Calculated properties

crystal	space group	system	method	remark	volume [Å³/atom]	experiment
W2SSe2Te	P3m1, no. 156	ordered P3m1 structure with 17% unlike-atom pairs	r2SCAN+D3(BJ)	-	21.0	-
Li6NBr3	Fm-3m	-	GGA-PBEsol	-	17.5	volume 17.59 Å³/atom (diffraction)
Ge3Hf3N8	Pm, no. 6	-	DFT-LDA	-	13.9	-
CdHgSTe	P3m1, no. 156	-	GGA-PBEsol	-	29.4	-
FeCoPd	Pmm2, no. 25	-	SevenNet-l3i5 (machine-learned potential)	doubtful: it relaxed to a cell whose proportions differ from the given one's by over 8%	13.1	-
ZrTa2W3C6	Cm, no. 8	+1.6% uniaxial deformation along [010]	PET-OMat-S (machine-learned potential)	-	11.2	-
WS2	P63/mmc	-	PET-OMat-S+D3(BJ) (machine-learned potential)	-	17.6	volume 17.68 Å³/atom (diffraction)
Al2SeS	Pmn21, no. 31	+1.6% uniaxial deformation along [100]	PET-OMat-S (machine-learned potential)	-	25.5	-
wurtzite cadmium telluride	-	Cmc21 symmetry before relaxation	WC	-	33.9	CdTe (F-43m): volume 34.01 Å³/atom (diffraction)
MgLa2BiO6	R-3, no. 148	-	revPBE+D3(BJ)	-	14.4	-
W7Mo	C2/m	-1.2% biaxial strain in the (001) plane	PET-OMAD-S (machine-learned potential)	-	15.5	-
Ti3Hf2C2N3	R3m, no. 160	-	r2SCAN meta-GGA	-	10.7	-
Au3Ag5	Pm, no. 6	+1% uniaxial deformation along [100]	GGA-PBEsol	-	16.8	-
Cu2HgTiTe4	I-42m	-	AM05	-	28.9	-
Au5Ag6In3	P3m1, no. 156	(0001) biaxial strain, ε = -2.25%	PET-OMat-S (machine-learned potential)	-	18.9	-
HgMg2Se3	P-3m1, no. 164	-	PET-OMat-S (machine-learned potential)	-	22.3	-
Ti4ZnSiC2	P-6m2, no. 187	-	GGA-PBEsol	-	13.0	-
ScAlIn2O6	R3, no. 146	-	GGA-PBE	-	11.7	-
Hf2SSe2Te	P3m1, no. 156	-	rev-vdW-DF2	-	25.2	-
Sn3Ge2	P4/mbm, no. 127	+1% uniaxial deformation along [110]	r2SCAN meta-GGA	-	24.0	-
Sr2TiSnO6	P4/mmm, no. 123	-	GGA-PBE	-	13.2	-
B3N2As	Imm2, no. 44	-	GGA-PBE	-	8.3	-
MgSc2C2	P-3m1, no. 164	-	GGA-PBE	-	13.5	-
Na4Ag2Fe3O6	C2/c, no. 15	-	PBE+U	-	13.9	-